Computed values

[HSE06] ordered Cd0.2Zn0.8Se (I-4m2): hole Fermi surface complexity factor (HSE06) = 0.9, hole mass m_h along the lowest-mass direction with the HSE06 hybrid functional = 0.66 mₑ, HSE06-calculated hole mass m_h along the highest-mass direction = 0.82 mₑ, smallest HSE06-calculated vertical energy distance from the hole band to the next band near the VB edge = 0.05 eV, assured HSE06 complexity factor for holes = 0.9, assured hole DOS mass m_dh calculated with the HSE06 hybrid functional = 0.65 mₑ
[r2SCAN] LiMg2Ag2 (Cmcm), (100) surface: surface energy σ = 0.89 J m⁻²
[r2SCAN] CuAlOSe (P21/c), neutral Cu monovacancy: total magnetic moment change ΔM upon vacancy formation = 0.00 μ_B
[r2SCAN+rVV10] Sc2HfS4 (C2/m): average surface energy of the equilibrium crystal shape = 0.72 J m⁻², largest {hkl} Wulff area fraction = 62 %, equilibrium morphology flatness = 1.17, elongation of the equilibrium morphology = 1.02, ECS sphericity = 0.83, ΔE_f (5 nm particle) = -1.926 eV/atom
[r2SCAN+D4] WO2ClF (Cc): bulk modulus = 30 GPa
[r2SCAN] ErCu4Be (R3m), (10-11) surface: surface energy σ = 1.71 J m⁻²
[r2SCAN] Co2Pt3 (R-3m): bulk modulus = 231 GPa
[r2SCAN] NbRh (P4/mmm): transport spin polarization (negative if minority spins dominate) = 0.00 %, smallest principal plasma frequency = 7.62 eV, maximum plasma frequency over all directions = 7.81 eV, resistivity–MFP product = 5.8 10⁻¹⁶ Ω m², ρ × λ (best axis) = 5.7 10⁻¹⁶ Ω m², ρ × λ (worst-case axis) = 5.9 10⁻¹⁶ Ω m²
[r2SCAN] YAu3Zn2 (Pnma): formation energy from the elements = -0.54 eV/atom
[r2SCAN+rVV10] KMgSb (P4/nmm): atomic volume = 31.4 Å3/atom [lab value: volume 31.65 Å³/atom (diffraction)]
[r2SCAN] Mg2Rh3Ga (Cmmm): calculated band-gap energy = 0.00 eV
[r2SCAN+rVV10] Zn2BeO3 (Imm2), neutral Zn monovacancy: total magnetic moment change ΔM upon vacancy formation = 1.86 μ_B
[r2SCAN+rVV10] Ca2ZnF6 (P-31m): atomic volume = 13.4 Å3/atom
[r2SCAN+U] monoclinic Gd2MoO6(221): surface energy σ = 0.89 J m⁻²
[r2SCAN] Mg2In2Te5 (P-3m1), neutral Mg monovacancy, Mg-rich conditions: ΔE_f = 3.34 eV
[the study of doping limits (r2SCAN, against HSE06's band edges)] zinc-blende beryllium telluride: n-type Fermi-level limit below E_C = 0.62 eV, p-type doping limit above the VBM = -0.96 eV
[r2SCAN] Ta3Nb2B6(111) (Cmmm): surface energy σ = 3.03 J m⁻²
[r2SCANh] BiIn8Ga16Al7O48 (C2) (remark: with spin-orbit coupling): energy relative to the most stable decomposition products = 61 meV atom⁻¹
[r2SCAN] Cd3IrO6 (R-3): shear modulus of elasticity = 36 GPa, elastic modulus = 99 GPa
[optB86b-vdW] zirconium molybdate (P-3m1): formation energy from the elements = -2.47 eV/atom
[an estimate of Ce³⁺'s light (r2SCAN+U ΔSCF and a learned potential's force constants)] barium hexafluorosilicate (F-43m): estimated ΔE_Stokes(Ce³⁺) = 0.24 eV, predicted full width at half maximum of each of the two Ce³⁺ emission sub-bands at 300 K = 190 meV
[r2SCAN] 4H-SnS2 (P63mc): net spin moment = 0.00 Bohr magnetons per atom
[HSE06] Be2GeSiN4 (Pmn21): calculated minimum direct energy gap = 5.88 eV, mass density = 4.18 g cm⁻³, energy relative to the most stable decomposition products = 0 meV atom⁻¹
[r2SCAN+U] ScMo2O6 (P21): formation energy from the elements = -2.53 eV/atom
[the study of adsorption in the RPA (on RPBE's orbitals and structures)] LaPt3Ga2(10-11) (P6/mmm): RPA energy of atop CO relative to its most stable non-atop site = 0.01 eV
[r2SCAN] MnCo5Ga2 (I4/mmm): mass density = 8.74 g cm⁻³, energy relative to the most stable decomposition products = 28 meV atom⁻¹, atomization energy per atom = 4.21 eV/atom, DOS at the Fermi level = 0.27 per eV per atom
[an optimally tuned hybrid with spin-orbit coupling] LuYO2(O2) (Cm): calculated band-gap energy = 7.11 eV
[r2SCAN] TaV2C2 (R-3m), B interstitial: net cell magnetic moment change ΔM for one added B atom = 0.00 μ_B
[RPBE] GdIr3B2(11-21) (P6/mmm): energy of hydrogen adsorption with the revised Perdew–Burke–Ernzerhof (RPBE) functional = -0.72 eV, CH3 adsorption energy (RPBE) = 0.27 eV, RPBE adsorption energy difference ΔE_H − ΔE_CH3 = -0.99 eV
[r2SCAN+U] MgCrTi(PO4)3 (R3c) (remark: the magnetic order is undecided): net spin moment = 0.17 Bohr magnetons per atom
[HSE06] zircon-type LuCrO4: calculated minimum direct energy gap = 2.26 eV, mass density = 6.35 g cm⁻³, energy relative to the most stable decomposition products = 4 meV atom⁻¹
[r2SCAN+rVV10] CuMnInSe3 (Cm): shear modulus of elasticity = 19 GPa, elastic modulus = 52 GPa